Simulation summary

compound & space group & case & functional & remark & result & measured \\
\hline
Ba$_3$MgIr$_2$O$_9$ & P6$_3$/mmc, No. 194 & neutral vacant O site ($\mathrm{Va_{O}}$) & DFT-r2SCAN & - & change of the net moment by a vacancy 0.00 μB & - \\
orthorhombic GeS & Pnma & (100) surface & r2SCAN+D4 & - & ionization energy 5.05 eV & GeS (orthorhombic (GeS-type, Pnma)): ionisation energy 5.7 eV (photoemission) \\
La$_2$C(0001) surface & R$\bar{3}$m, No. 166 & - & DFT-PBEsol & - & work function 3.25 eV & - \\
Al$_2$S$_3$ & Cc, No. 9 & - & r2SCAN+rVV10 & - & volume 21.4 Å³ per atom & - \\
TlSn$_2$Br$_5$ & I4/mcm, No. 140 & - & r2SCAN+rVV10 & - & bulk modulus 19 GPa & - \\
beta-HgS & F$\bar{4}$3m, No. 216 & - & HSE06+D3 & - & volume 24.9 Å³ per atom & volume 25.05 Å³/atom (diffraction) \\
Cu2MgSnTe4 & I-42m & - & the study of doping limits (r2SCAN+rVV10, against HSE06's band edges) & - & n-type doping limit below the conduction-band bottom 0.504 eV; p-type doping limit above the valence-band top -0.02 eV & - \\
ScTiSe4 & P2/m & - & optB86b-vdW & - & formation energy -1.22 eV per atom & - \\
YNbSi & P4/nmm & (001) surface & DFT-r2SCAN & - & surface energy 0.96 J/m² & - \\
DyPdCd2 & Cmcm & (113) surface & DFT-r2SCAN & - & work function 4.03 eV & - \\
CaFe3Ti4O12 & Im-3 & (110) surface & r2SCAN+U & - & adsorption energy of NH3 on a metal or metalloid ion -1.06 eV & - \\
HfGe$_2$O$_6$(1 1 0) surface & Pbcn, No. 60 & - & DFT-r2SCAN & - & surface energy 1.30 J/m² & - \\
ZnP & Pbca, No. 61 & - & G₀W₀@r2SCAN & - & calculated band gap by G0W0 1.38 eV & - \\
CsCl-type ZrZn(1 1 0) surface & - & - & DFT (LDA) & - & work function 4.38 eV & - \\
Rb2NaMoCl6 & Fm-3m & - & r2SCAN+U+rVV10 & - & density 3.11 g/cm³; energy above competing phases -18 meV/atom & - \\
berndtite (SnS$_2$) & P$\bar{3}$m1, No. 164 & native S interstitial ($\mathrm{S_{i}}$) & the study of a defect in DD-RSH-CAM (with r2SCAN+rVV10's lattice and size correction) & - & defect's donor level by DD-RSH-CAM, below the conduction-band bottom 1.62 eV; defect's deepest level by DD-RSH-CAM, from the nearer band edge 1.17 eV & - \\
LuNi$_2$ Laves phase & Fd$\bar{3}$m, No. 227 & - & DFT-r2SCAN & - & shear modulus 59 GPa; Young's modulus 156 GPa & - \\
TaRuP & Pnma & - & r2SCAN+rVV10 & - & density 12.50 g/cm³; energy above competing phases -63 meV/atom; cohesive energy 7.06 eV/atom; states at Fermi level 0.20 per eV per atom & - \\
Ca3(BO3)As & P63/mmc & - & r2SCAN+rVV10 & - & bulk modulus 72 GPa & - \\
Ag$_2$GaBS$_4$ & I$\bar{4}$, No. 82 & - & DD-r2SCANH with spin-orbit coupling & - & calculated band gap 3.11 eV & - \\
Ti4GeN2 & Cmcm & neutral N vacancy & DFT-r2SCAN & - & change of the net moment by a vacancy 0.00 μB & - \\
Ru$_2$Rh$_3$ & C2/m, No. 12 & - & DFT-r2SCAN & - & density 12.45 g/cm³; energy above competing phases 44 meV/atom; cohesive energy 5.75 eV/atom; states at Fermi level 1.08 per eV per atom & - \\
Ca$_8$Mg$_8$(NO$_4$)(AsO$_4$)$_7$F$_8$ & C2, No. 5 & - & DFT-r2SCAN & - & magnetic moment 0.00 μB per atom & - \\
CuZr$_{24}$W$_7$N$_{48}$ & Cm, No. 8 & - & DFT-r2SCAN & - & formation energy -1.32 eV per atom & - \\
Ba$_4$ZrO$_6$ & I4/mmm, No. 139 & - & DFT-r2SCAN & - & formation energy -3.13 eV per atom & - \\
D0a MoNi$_3$(0 0 1) surface & - & no spin & r2SCAN+rVV10 & - & surface energy 2.76 J/m² & - \\
SbPO$_4$(0 0 1) surface & P2$_1$/m, No. 11 & - & r2SCAN+rVV10 & - & surface energy 0.29 J/m² & - \\
Mn$_{23}$B$_6$(1 1 1) surface & Fm$\bar{3}$m, No. 225 & - & DFT-r2SCAN & on the second side of (111), next to Mn & energy of H2O's fragments side by side in r2SCAN -2.06 eV & - \\
Bi15Mg32PO72 & P3 & - & DFT-r2SCAN & - & magnetic moment 0.00 μB per atom & - \\
ScTi$_3$N$_4$ & Cmmm, No. 65 & - & DFT (LDA) & - & shear modulus 205 GPa; Young's modulus 499 GPa & - \\
BaRhZn3 & Imma & (010) surface & r2SCAN+rVV10 & - & surface energy 1.09 J/m² & - \\
Zr$_3$TiPb$_2$N$_2$ & P3m1, No. 156 & - & DFT-r2SCAN & - & bulk modulus 134 GPa & - \\